Calculated properties

β-InSe (space group P63/mmc) was studied in r²SCAN+D3(BJ)-ATM, where its mean atomic volume equals 29.9 Å^3/atom. Experimentally, unstrained Co2FeAl (L2_1, Fm-3m) has a saturation moment per atom of 1.32 μB (4 K). Within PBEsol+SOC, full-Heusler Co$_{2}$FeAl ((001) in-plane biaxial strain of -3%, no out-of-plane cell relaxation) is found to have a total magnetic moment per atom of 1.22 μ_B/atom. MoPt2 (space group Immm) (-1.5% uniaxial strain along [100]) was studied in r²SCAN+rVV10, where its electronic density of states near the Fermi level (within about 0.2 eV) equals 0.592 states/eV per atom and its ⟨v$_{F}$⟩ equals 5.464 10⁵ m/s. Within HSE06 hybrid DFT, Sb$_{3}$GaN$_{2}$As$_{2}$ (space group #35) (same cell size and shape as In$_{3}$GaN$_{2}$As$_{2}$) is found to have an electronic density of states near the Fermi level (within about 0.2 eV) of 0.234 states/eV per atom. Within r2SCAN meta-GGA, Au$_{2}$In$_{2}$SnSb (space group #160) is found to have a calculated E$_{gap}$ of 0.00 eV. MgCd$_{2}$Te$_{3}$ (space group #156) was studied in PET-OMAD-S (machine-learned potential), where its mean phonon thermal conductivity κ$_{ph}$ at a temperature of 300 K equals 4.889 W/m·K, its κ$_{ph}$(300 K) perpendicular to the c axis equals 5.201 W/m·K, its lattice thermal conductivity κ$_{L}$ along c at 300 K equals 4.266 W/m·K and its orientation-averaged phonon thermal conductivity at 300 K for isotopically pure material equals 4.981 W/m·K. Within PBEsol on HSE06 bands+SOC, LiNbOsPb (space group #216) is found to have a directionally averaged electron mobility at 300 K of 123.4 cm²/(V s) and a hole mobility μ$_{h}$ at 300 K (averaged over directions) of 123.7 cm²/(V s). Ca2RuGaN (space group P4/mmm) was studied in DFT (PBEsol), where its compression modulus equals 88 GPa. ordered Ti$_{1.5}$Zr$_{1.5}$Au (space group #155) was studied in DFT (PBEsol), where its heat of formation equals -0.38 eV/atom. HfPtS$_{4}$ (space group #164) (biaxially strained by -2% in the (0001) plane) was studied in r²SCAN+D3(BJ), where its ΔE vs. the undeformed cell equals 10.93 meV per atom and its mean in-plane stress σ$_{∥}$ (positive = tensile) equals -4.351 GPa. Hf$_{2}$MgN (space group #63) was studied in DFT (PBEsol), where its Debye temperature Θ$_{D}$ from the average sound velocity equals 339.9 K. InGa$_{2}$Te$_{2}$Se (space group #8) was studied in rVV10, where its heat of formation equals -0.36 eV/atom. Within r2SCAN meta-GGA, Ta$_{2}$Ir (space group #140) is found to have a mean atomic volume of 17.3 Å^3/atom. Na$_{2}$CdCl$_{4}$ (space group #65) was studied in r2SCAN meta-GGA (remark: without LO-TO splitting), where its ω$_{max}$(Γ) equals 220 cm-1. Pb3S2Se (space group P-3m1) was studied in TASK, where its calculated smallest direct gap equals 1.472 eV. BaVN$_{3}$ (space group #63) (8 GPa) was studied in PBEsol+DMFT, where its max. long-lived d moment (PM state) equals 0.000 μB and its maximum short-time (τ = 0) d-shell moment equals 1.626 μB. Within PET-OMat-S (machine-learned potential), SrCu$_{2}$GeS$_{2}$Se$_{2}$ (space group #5) (remark: without LO-TO splitting) is found to have an ω$_{max}$(Γ) of 371 cm-1. When AlPO4 (P3221) is measured, the volume is 12.88 Å³/atom (298 K, diffraction). AlPO$_{4}$ (space group #63) was studied in DFT (PBEsol), where its mean atomic volume equals 9.7 Å^3/atom. CsMgBeCl5 (space group P1) was studied in DFT (PBEsol), where its lowest zone-center optical phonon frequency (negative if imaginary) equals 33.32 cm-1. Within PET-OMat-S (machine-learned potential), Ti$_{3}$In (space group #139) is found to have a total-energy difference E − E_Pm$\bar{3}$m of -2.37 meV per atom. PbSeS (space group Pmn21) was studied in AFQMC, where its energy of cohesion equals 3.279 eV/atom. Within PET-MAD-S 1.6+D3(BJ) (machine-learned potential), KLi$_{3}$TiS$_{4}$ (space group #215) is found to have an isotropic shear modulus μ (Hill approximation) of 6.72 GPa, a Hill Young's modulus E$_{H}$ of 18.62 GPa, an elastic stiffness c11 of 46.13 GPa, an elastic stiffness c12 of 17.28 GPa, an elastic stiffness c44 of 3.80 GPa and a Poisson's ratio (Hill) of 0.385. Within vdW-DF-cx, Tl$_{4}$BiSb$_{3}$ (space group #139) is found to have an electronic density of states near the Fermi level (within about 0.2 eV) of 0.542 states/eV per atom. Within PET-MAD-S 1.6+D3(BJ) (machine-learned potential), ordered Mg$_{0.2}$Zn$_{0.8}$Se$_{0.4}$Te$_{0.6}$ (space group #160) is found to have an elastic stiffness c44 of 20.08 GPa, a Poisson's ratio (Hill) of 0.303, a longitudinal acoustic velocity (polycrystalline average) of 3.980 km s⁻¹, a v$_{t}$ (polycrystal) of 2.117 km s⁻¹ and a Debye temperature Θ$_{D}$ from the average sound velocity of 236.3 K.